Within HSE12, the (11-20) surface of CsRbPtC2 (P3m1) (5.5 Å film) is found to have a calculated energy gap of 1.15 eV. Within MS-B86bl, the (010) Zr8CN2 surface (#12) (7.7 Å film) is found to have a density of states N(E) averaged over approximately E_F ± 0.2 eV of 0.824 states/eV per atom. Within LDA, Cs2IrClBr5 (I4mm) is found to have a density of states N(E) averaged over approximately E_F ± 0.2 eV of 0.944 states/eV per atom, a degree of spin polarisation around E_F of -47.11 % and a maximum local spin moment of 0.493 Bohr magnetons. Within r2SCAN+rVV10, ordered Hf0.5Ti0.5N (#141) is found to have a density of states N(E) averaged over approximately E_F ± 0.2 eV of 0.373 states/eV per atom. the (100) LaPdGaAl2 surface (#44) (8.6 Å film) was studied in PBEsol, where its density of states N(E) averaged over approximately E_F ± 0.2 eV equals 0.674 states/eV per atom. Within r²SCAN, the point defect N_{B} in YB6 (#221) (1 in 48) (remark: doubtful) is found to have a substitution energy E_sub of 2.71 eV. Within HSE06, In7PbO12 (#1) (close pair) is found to have a calculated largest spacing between adjacent energy levels near the Fermi level of 1.266 eV and a calculated energy gap between occupied and unoccupied states of 1.266 eV. Within PBEsol+DMFT, TiWCrCo5 (#38) is found to have a largest long-lived d-shell local moment in the paramagnetic state of 1.268 Bohr magnetons, a largest unscreened (instantaneous) d-shell local moment of 2.296 Bohr magnetons and a quasiparticle mass renormalization of 1.900. Within HSE06, a film, in (010) orientation, of CaMg5Sn6 (about 14 Å thick ({110} on the underlying tetragonal axes), with Zn for the outermost Mg) (remark: doubtful) is found to have a density of states N(E) averaged over approximately E_F ± 0.2 eV of 0.326 states/eV per atom. the (101) NbPt3Al2 surface (#123) (10.9 Å film) was studied in LDA, where its density of states N(E) averaged over approximately E_F ± 0.2 eV equals 0.459 states/eV per atom. MgCd5S2Se4 (Cm) was studied in r²SCAN, where its electron effective mass m* equals 0.14 m_0. Within PBEsol, MgVRu2 (#123) is found to have a lowest zone-centre optic mode frequency (negative when imaginary) of 60.47 cm-1. HfSn2S2Te2Se2 (#8) was studied in r2SCAN+D3(BJ) (remark: doubtful: it includes the strain energy of another functional's geometry), where its formation energy equals -0.72 eV/atom. Within EV93, the (110) NbPtSi surface (#62) (9.8 Å film) is found to have a workfunction of 3.93 eV. Within LDA, Sc5SbSe5 (#12) is found to have a volume per atom of 21.4 Å³ per atom. Within SevenNet-0 (machine-learned potential), VIr3In2 (#123) is found to have a bulk modulus B_0 of 184 GPa. Within v2-sregTM, the (010) Ti2AgAl3 surface (#65) (6.2 Å film) is found to have a workfunction of 4.28 eV. Zn2Pt3Si (R-3m) was studied in vdW-DF3-opt2, where its calculated energy gap equals 0.00 eV. Within vdW-DF3-opt1, the (110) surface of Sr2PdCuAs4 (Amm2) (7.9 Å film) is found to have a density of states N(E) averaged over approximately E_F ± 0.2 eV of 0.461 states/eV per atom. The neutral point defect C_{i} in LaRh3Ga2 (#191) (36-atom cell) was studied in PBEsol, where its density of states N(E) averaged over approximately E_F ± 0.4 eV equals 0.463 states/eV per atom. FeCoNi (#123) was studied in r²SCAN, where its net magnetization equals 1.77 Bohr magnetons per atom. Experiment gives Fe0.3333Co0.3333Ni0.3333 (alloy, Fm-3m) a saturation moment per atom of 1.7 μB (5 K, SQUID magnetometry). Within PBEsol, the neutral point defect O_{i} in MnCu4Sn (#8) (36-atom cell, from the pure elements) is found to have a ΔE_f of -0.61 eV. Ti3V2N4 (C2/m) was studied in r2SCAN+D3(BJ)-ATM, where its density of states N(E) averaged over approximately E_F ± 0.2 eV equals 0.272 states/eV per atom. BaSrZn6In (#156) was studied in r²SCAN (remark: doubtful: the cell and its end members may not have kept one structure), where its E_mix (ref. Sr2Zn6In and Ba2Zn6In, both P-3m1) equals 5.577 meV per atom. Within vdW-DF3-opt1, a 2D sheet of InAlTe3 (#160) (1 layer) is found to have a cleavage energy of 0.37 J/m². Within rVV10, a 2D sheet of ScClI2 (#12) (1 layer) is found to have a CBM depth below vacuum of 4.27 eV. Within r²SCAN, the (11-20) BaAuO2 surface (#194) (6.3 Å film) is found to have an avg. NN distance r_NN of 2.072 Å, a distance between the top and bottom atomic planes of the slab of 3.997 Å and a closest atom–atom distance of 1.884 Å. The neutral point defect Va_{Pd} in BaPd2Ag4 (#139) (28-atom cell) was studied in HSE06, where its density of states N(E) averaged over approximately E_F ± 0.4 eV equals 0.232 states/eV per atom. Within r²SCAN, the point defect Mo_{Ta} in wolframite-type ScTaO4 (#13) (1 in 4) is found to have a total spin magnetic moment of the cell of 1 Bohr magnetons. Within HISS, YRuSi (P4/nmm) is found to have a density of states N(E) averaged over approximately E_F ± 0.4 eV of 0.453 states/eV per atom. Within PBEsol, a film, in (010) orientation, of W5Ag (about 14 Å thick ({100} on the underlying cubic axes), with Re for the outermost W) is found to have a workfunction of 4.54 eV. The (001) surface of CsO4Br (I41/amd) (11.1 Å film) was studied in HSE06, where its CBM depth below vacuum equals 2.61 eV.